Within r2SCAN, rhombohedral Gd2Co3Ga [R-3m] is found to have a net spin moment of 2.33 μB per atom.
tetragonal ordered Cs0.5Rb0.5Te [P4/mmm] was studied in r2SCAN, where its net spin moment equals 0.00 μB per atom.
hexagonal SmPt2In [P6_3/mmc] was studied in PBE (remark: 4f moments left out), where its net spin moment equals 0.00 μB per atom.
monoclinic Ti5Al8 [C2/m] was studied in r2SCAN, where its net spin moment equals 0.05 μB per atom.
In experiments on MnFeCoSi (F-43m), the saturation moment per atom is 1.025 μB (5 K, SQUID magnetometry). Within r²SCAN+rVV10, cubic MnFeCoSi [F-43m] is found to have a net spin moment of 1.00 μB per atom.
Within r2SCAN, tetragonal Li2MgBr4 [I-42m] is found to have a net spin moment of 0.00 μB per atom.
Within r2SCAN, LiInF4 [I41/a] is found to have a net spin moment of 0.00 μB per atom.
Within r2SCAN, monoclinic LiCaGaN2 [P2_1/c] is found to have a net spin moment of 0.00 μB per atom.
Within HSE06, LuAgF4 [P-1] is found to have a net spin moment of 0.00 μB per atom.
Within r2SCAN, orthorhombic Li4Cr3O8 [F222] is found to have a net spin moment of 0.40 μB per atom.
orthorhombic CaTi2O5 [Pmmn] was studied in r2SCAN, where its net spin moment equals 0.00 μB per atom.
tetragonal Mn2OSe [I-42d] was studied in r2SCAN, where its net spin moment equals 0.00 μB per atom.
rhombohedral CsBaI3 [R-3] was studied in PBE, where its net spin moment equals 0.00 μB per atom.
Within r2SCAN, hexagonal SrIr3Be2 [P6/mmm] is found to have a net spin moment of 0.00 μB per atom.
Within r2SCAN, tetragonal TiVAl6 [P4/mmm] is found to have a net spin moment of 0.00 μB per atom.
Within PBE, rhombohedral LuIrH6 [R-3m] is found to have a net spin moment of 0.00 μB per atom.